Computed values

| formula | symmetry | system | method | result | experiment |
|---|---|---|---|---|---|
| monoclinic Cd₅HgSTe₅ | Cm, no. 8 | - | DFT (PBEsol) | volume 32.6 A^3/atom | - |
| Cd2Zn6S6TeSe | Pm | +1% biaxial strain in the (100) plane | DFT (PBEsol) | lattice constant a 6.786 Å; cell length b 3.993 Å; c 13.35 Å; D_calc 4.736 g/cm3; mean nearest-neighbour (NN) spacing 2.382 Å; smallest first-neighbour distance of tellurium 2.554 Å | - |
| rhombohedral ZrTaC | R3m, no. 160 | - | DFT (PBEsol) | formation energy per atom -0.59 eV atom⁻¹ | - |
| rhombohedral Sn₃S₂Se₄ | R3, no. 146 | at 1 GPa | HSE06@PBE | calculated band gap 1.10 eV | - |
| cubic SrCd₃F₈ | Pm-3m, no. 221 | at 6 GPa | PW91 | volume 13.6 A^3/atom | - |
| rhombohedral graphite (C) | R-3m, no. 166 | (0001) biaxial strain, ε∥ = +2%, ε⊥ = 0 | rev-vdW-DF2 | wavenumber of the lowest-lying optical phonon at the Brillouin zone centre (negative if imaginary) 851.1 cm^-1 | - |
| cubic ordered Si₀.₆₂₅Ge₀.₃₇₅ | P-43m, no. 215 | [110] axis strained by -2.25%, remaining dimensions unchanged | GFN1-xTB (tight binding) | total energy per atom referenced to zero strain 5.321 meV atom⁻¹; tension-positive uniaxial stress -3.374 GPa | - |
| cubic perovskite CsMgF₃ | - | (001) biaxial strain, ε∥ = +2.4%, ε⊥ = 0 | DFT (PBEsol) | static εr 9.0 | - |
| monoclinic ScYTa₂O₈ | C2, no. 5 | - | DFT (r2SCAN) | calculated band gap 4.37 eV | - |
| B2 CoFe | - | - | DFT (PBEsol) | volume 11.0 A^3/atom | volume = 11.66 Å³/atom (diffraction) |
| trigonal MgZn₂O₃ | P3m1, no. 156 | - | DFT (PBEsol) | calculated smallest valence-to-conduction band gap at the same k-point 1.190 eV | MgZn2O3 (alloy, P63mc): band gap = 3.99 eV (film, optical transmission) |
| orthorhombic Al₄P₂BiSb | Pmm2, no. 25 | - | rSCAN | calculated smallest valence-to-conduction band gap at the same k-point 0.612 eV | - |